Simulation summary

crystal; symmetry; system; theory; remark; result; measured
monoclinic NbO14Sb3Sr4; Cm; under biaxial strain of -1% in the (001) plane; HSE06; -; theoretical VBM–CBM gap 2.47 eV; -
orthorhombic nitrogen; C222_1; pressurized to 1.5 GPa; HSE06+D3; -; mean atomic volume 17.4 A^3/atom; -
tetragonal Ca4O5Zn; I4; -; AM05; -; theoretical minimum direct band gap 3.238 eV; -
monoclinic MnO6Sr2W; P2_1/c; under biaxial strain of +0.8% in the (100) plane; r²SCAN; not the ground state; "max. atomic spin moment ms 4.325 μB; strain-induced change in total energy 1.230 meV/atom; average in-plane stress (σxx + σyy)/2 (tensile > 0) 1.906 GPa"; unstrained MnO6Sr2W (P21/c): ordered moment = 4.54 μB (for Mn, 2.4 K, neutron powder diffraction)